{"compound": "Mn2CuF6", "space_group": "P2/c", "method": "r2SCAN+U", "site magnetic moment (max.) [μ_B]": 4.24, "magnetic polarization J [T]": 0.89, "min(E_non-FM) − EFM [meV per magnetic atom]": -34}
{"compound": "4H-MnSrO3", "space_group": "P6_3/mmc", "method": "GGA-PBE", "site magnetic moment (max.) [μ_B]": 2.23, "magnetic polarization J [T]": 0.00, "min(E_non-FM) − EFM [meV per magnetic atom]": -159, "experiment": "MnSrO3 (cubic, Pm-3m): ordered moment = 2.6 μB (for Mn, 77 K)"}
{"compound": "FeSr4Se5", "space_group": "P4/nmm", "method": "r²SCAN", "site magnetic moment (max.) [μ_B]": 3.25, "magnetic polarization J [T]": 0.00}
{"compound": "PrMn2As3O12", "space_group": "C2/c", "method": "r²SCAN", "remark": "4f moments left out", "site magnetic moment (max.) [μ_B]": 3.27, "magnetic polarization J [T]": 0.37, "min(E_non-FM) − EFM [meV per magnetic atom]": 2}
{"compound": "KO3", "space_group": "Imm2", "method": "r²SCAN", "remark": "the magnetic order is undecided", "site magnetic moment (max.) [μ_B]": 0.29, "magnetic polarization J [T]": 0.00, "min(E_non-FM) − EFM [meV per magnetic atom]": 0.0}
{"compound": "Fe2Ge2Se7", "space_group": "C2", "method": "r²SCAN", "site magnetic moment (max.) [μ_B]": 3.48, "magnetic polarization J [T]": 0.00, "min(E_non-FM) − EFM [meV per magnetic atom]": -198.5}
{"compound": "Mn3O5", "space_group": "P-1", "method": "PBE+U", "site magnetic moment (max.) [μ_B]": 4.07, "magnetic polarization J [T]": 1.41, "min(E_non-FM) − EFM [meV per magnetic atom]": 12}
{"compound": "AgP2O6", "space_group": "P2_1/c", "method": "r²SCAN", "site magnetic moment (max.) [μ_B]": 0.53, "magnetic polarization J [T]": 0.09, "min(E_non-FM) − EFM [meV per magnetic atom]": 0.0}
{"compound": "CrCoLa2O6", "space_group": "R-3", "method": "r²SCAN", "site magnetic moment (max.) [μ_B]": 2.34, "magnetic polarization J [T]": 0.31, "min(E_non-FM) − EFM [meV per magnetic atom]": 25}
{"compound": "KScV3O5", "space_group": "P2/m", "method": "r2SCAN+U", "site magnetic moment (max.) [μ_B]": 2.19, "magnetic polarization J [T]": 0.00, "min(E_non-FM) − EFM [meV per magnetic atom]": -224}
{"compound": "MnCl", "space_group": "P-3m1", "method": "r2SCAN+U+rVV10", "site magnetic moment (max.) [μ_B]": 4.41, "magnetic polarization J [T]": 0.00, "min(E_non-FM) − EFM [meV per magnetic atom]": -181.5}
{"compound": "Ni5Hf", "space_group": "P6/mmm", "method": "GGA-PBE", "site magnetic moment (max.) [μ_B]": 0.30, "magnetic polarization J [T]": 0.17, "absolute spin polarisation at the Fermi level [%]": 34, "min(E_non-FM) − EFM [meV per magnetic atom]": 4}
{"compound": "Re2CrWB2", "space_group": "Fmm2", "method": "r²SCAN", "site magnetic moment (max.) [μ_B]": 1.49, "magnetic polarization J [T]": 0.23, "absolute spin polarisation at the Fermi level [%]": 16, "min(E_non-FM) − EFM [meV per magnetic atom]": 22}
{"compound": "Sn3In3U2", "space_group": "Pmmm", "method": "r²SCAN", "site magnetic moment (max.) [μ_B]": 2.52, "magnetic polarization J [T]": 0.00, "absolute spin polarisation at the Fermi level [%]": 0.0, "min(E_non-FM) − EFM [meV per magnetic atom]": -50}
{"compound": "CeCo2AsN", "space_group": "Cmcm", "method": "r²SCAN", "site magnetic moment (max.) [μ_B]": 1.09, "magnetic polarization J [T]": 0.00, "absolute spin polarisation at the Fermi level [%]": 0.0, "min(E_non-FM) − EFM [meV per magnetic atom]": -9}
{"compound": "NiFe2Si", "space_group": "F-43m", "method": "r²SCAN", "site magnetic moment (max.) [μ_B]": 2.90, "magnetic polarization J [T]": 1.42, "absolute spin polarisation at the Fermi level [%]": 20, "min(E_non-FM) − EFM [meV per magnetic atom]": 76, "experiment": "saturation moment per atom = 1.025 μB (inverse Heusler, Hg2CuTi type, SQUID magnetometry)"}